Simulation summary

Compound	Space group	System	Method	Remark	Volume [Å³ per atom]	lab value
cubic F6SrW	Fm-3m	starting from the Fm-3m structure	vdW-DF-cx	-	21.0	-
hexagonal BaHgSn	P6_3/mmc	-	r2SCAN	-	34.2	volume = 33.17 Å³/atom (diffraction)
rhombohedral NaO6ScTi2	R3	-	SevenNet-l3i5+D3(BJ) (machine-learned potential)	-	11.0	-
trigonal Pt2RuSi5Ti	P3m1	-	PBEsol	-	15.8	-
monoclinic BaCuSe3Sn	P2_1/m	-	r2SCAN	-	27.2	-
tetragonal BiNOZn	P4/nmm	external pressure of 12 GPa	SevenNet-l3i5 (machine-learned potential)	-	12.9	-
cubic AlCoMnPt	F-43m	-0.5% equibiaxial strain in (110)	SevenNet-l3i5 (machine-learned potential)	-	13.3	-
hexagonal B2Mn	P6/mmm	-	r2SCAN	not the ground state; doubtful	8.0	volume = 7.92 Å³/atom (diffraction)
trigonal CsPRbSbZn2	P-3m1	-	AM05	-	31.3	-
orthorhombic As2B3In3N4	Amm2	-	r2SCAN+D3(BJ)	-	16.5	-
Co2Cu	I4/mcm	-	MACE-MPA-0 (machine-learned potential)	-	12.0	-
CsBH2F2	Imm2	-	HSE06	-	18.0	-
KLaCl4	P4/mmm	-	PET-MAD-S 1.6 (machine-learned potential)	-	29.2	-
orthorhombic Mg2O3V	Immm	uniaxially strained by -1% along [010]	HSE06	-	9.5	-
orthorhombic Ir5Mo	Cmmm	-	PET-OMat-S (machine-learned potential)	-	14.6	-
tetragonal CrTi7	I4/mmm	-	r2SCAN	-	16.3	-
trigonal MgO3Zn2	P-3m1	-	vdW-DF-cx	-	9.8	-
monoclinic Ge3La3Ru2	C2/m	-	r2SCAN	-	23.6	-
tetragonal Sb4Sc2Zn	P-4m2	-	r2SCAN	-	24.4	-
tetragonal CoRhSi2Sr2	P-4m2	-	SevenNet-l3i5 (machine-learned potential)	-	24.7	-
hexagonal MnN3Sr3	P6_3/m	+0.5% equibiaxial strain in (0001)	r2SCAN	-	19.3	-
monoclinic Fe4Pd3Pt	C2/m	-	EAM (force field)	-	13.2	-
zircon-type O4VY	-	-1% equibiaxial strain in (100)	HSE06	-	13.1	unstrained O4VY (I41/amd): volume = 13.28 Å³/atom (diffraction)
rhombohedral LaMg2O6Sb	R3	-	SevenNet-0 (machine-learned potential)	-	12.7	-